Rb2Na2SeTe (P4mm) | hybrid DFT (HSE06) | calculated VBM–CBM gap 2.7 eV
Hf3TaCN3 (P3m1) | DFT (PBEsol) | bulk modulus 284 GPa
AlB2P2Sb (#156) | vdW-DF3-opt2 | atomic volume 17 Å^3/atom
rocksalt zirconium(III) nitride (#225) | hybrid DFT (HSE06) | atomic volume 12 Å^3/atom; vs experiment: volume 11.99 Å³/atom (diffraction)
tungstia (#129), ε_biax = -3.6% in the (100) plane | MS-PBEl (remark: doubtful: the cell's symmetry or starting geometry may have kept it from a lower structure) | calculated VBM–CBM gap 0.6 eV; vs experiment: WO3 (P21/c): band gap 2.8 eV (n-type)
Li4CuNBrCl (#44), ε_biax = +1% in the (010) plane | GW (G0W0@r²SCAN) | calculated VBM–CBM gap 2.2 eV
BaSr3O4 (#221), external pressure of 8 GPa | N12-SX | calculated VBM–CBM gap 3.8 eV
tetragonal germanium(IV) oxide, +2% [110] uniaxial strain | rigid-ion Morse (force field) | strain energy per atom 4.814 meV atom⁻¹ | uniaxial normal stress (compression negative) 7.988 GPa
CaAu3B (#99) | DFT (r2SCAN) | crystallographic density Dx 11.99 g/cm³ | average nearest-neighbour interatomic distance 2.387 Å | unit-cell edge length a 4.384 Å | c 4.624 Å | average Au-site bond length (first coordination sphere) 2.243 Å
TaNb2CN2 (Cm) | DFT (LDA) | electronic DOS in a window of about ±0.2 eV centered on the Fermi energy 0.461 states/eV per atom
Ti3W3Au2 (#155) | PET-MAD-S 1.6 (machine-learned potential) (remark: without LO-TO splitting) | ω_max(Γ) 315 cm⁻¹
Be4SeO7 (#216) | DFT (r2SCAN) (remark: without LO-TO splitting) | ω_max(Γ) 1069 cm⁻¹
CaCdAl8O14 (#5) | MACE-MPA-0 (machine-learned potential) | enthalpy of formation -3.0 eV per atom
CsAgI2 (#129), lattice parameters set to CsAgBr2 values | DFT (r2SCAN) | low-frequency dielectric constant 7
barium digermanide (#166) | hybrid DFT (HSE06) | electronic DOS in a window of about ±0.2 eV centered on the Fermi energy 0.145 states/eV per atom
NbRhIr2 (#123) | SG4 | basal-plane ρλ 10.67 10⁻¹⁶ Ω m² | ρ × λ parallel to the c axis 12.22 10⁻¹⁶ Ω m²